Calculated properties

Calculations on Mg2Co3Ga (P63/mmc) with r²SCAN+SOC yield an orbital magnetic moment of gallium with spins along c of 0.002 Bohr magnetons and a μ<sub>orb</sub> of Ga (spins ∥ a) of -0.004 Bohr magnetons. Calculations on CoP<sub>2</sub>O<sub>7</sub> (No. 2) with r²SCAN+U yield an E_above_hull of 123 meV per atom and a ρ<sub>calc</sub> of 3.29 g/cm^3. In the lab, SiC (3C, F-43m) shows a defect level below the conduction band of 55 meV (for N, donor, C site). With r²SCAN with HSE06 band edges, we obtain for N on C's site in 3C-SiC (F-43m) (remark: further charges may be stable) a (0/+) level relative to the valence band maximum of 2.19 eV. Calculations on PdIrTe<sub>6</sub> (No. 148) with r²SCAN+rVV10 yield an absolute value of the nuclear quadrupole coupling constant of iridium of 65.8 MHz and a position of the highest-frequency peak in the iridium NQR spectrum of 32.9 MHz. With HSE06+SOC, we obtain for mobile holes (h⁺) in Cu<sub>3</sub>GaAl<sub>2</sub>Se<sub>6</sub> (No. 5) a peak τ-scaled power factor σS²/τ at 600 K of 32 ×10¹⁰ W/(m K² s) and a peak τ-scaled power factor σS²/τ at 900 K of 54 ×10¹⁰ W/(m K² s). With HSE, we obtain for the point defect Ni<sub>Ge</sub> in zinc-blende GeSi (remark: further charges may be stable) a zero-phonon line (ZPL) for electron capture at q = 0 of 0.63 eV, a Franck–Condon shift for electron capture at charge 0 of 0.19 eV, an average phonon energy ⟨ħω⟩ for electron trapping at a defect of charge 0 of 31 meV, a photoluminescence peak energy for radiative recombination of a conduction-band electron with the defect in charge state 0 of 0.43 eV and a 300 K emission peak width (FWHM) for capture of a CBM electron by the 0 charge state of 0.25 eV. With GGA-PBEsol, we obtain for full-Heusler Co<sub>2</sub>FeGe a Drude plasma energy ħω_p in the majority-spin channel of 5.7 eV, a majority-spin DOS at E<sub>F</sub> of 0.19 per eV per atom, an e–ph coupling parameter λ<sub>maj</sub> of majority-spin electrons of 0.20, a λ<sub>tr</sub> (majority spin) of 0.23, a minority-spin plasma energy of 1.6 eV and a Fermi-level DOS of minority-spin electrons of 0.81 per eV per atom. Calculations on WCo<sub>3</sub> (No. 139) with r²SCAN+SOC yield an orbital magnetic moment of tungsten with spins along c of 0.041 Bohr magnetons and a μ<sub>orb</sub> of W (spins ∥ a) of 0.015 Bohr magnetons. Calculations on MnZn<sub>3</sub> (No. 194) with r²SCAN+SOC yield a magnetocrystalline anisotropy energy per unit volume of -0.050 MJ/m³ and a magnetic anisotropy energy (MAE) of -0.017 meV per magnetic atom. Calculations on lanthanum oxyorthosilicate (No. 15) with r²SCAN yield an electron polaron effective mass of 2.9 mₑ. In the lab, GeTe (R3m) shows a bulk modulus of 38.7 GPa (rhombohedral, ceramic, 300 K, derived from ultrasonic sound velocities). With PBE, Reuss's bound, as under hydrostatic pressure, we obtain for rhombohedral germanium telluride an incompressibility of 29 GPa. Measurements on ZrCl3 (ZrI3 type) find a formation enthalpy of -710 kJ/mol. With r²SCAN+rVV10, we obtain for zirconium trichloride (No. 193) a formation energy per atom of -2.11 eV per atom.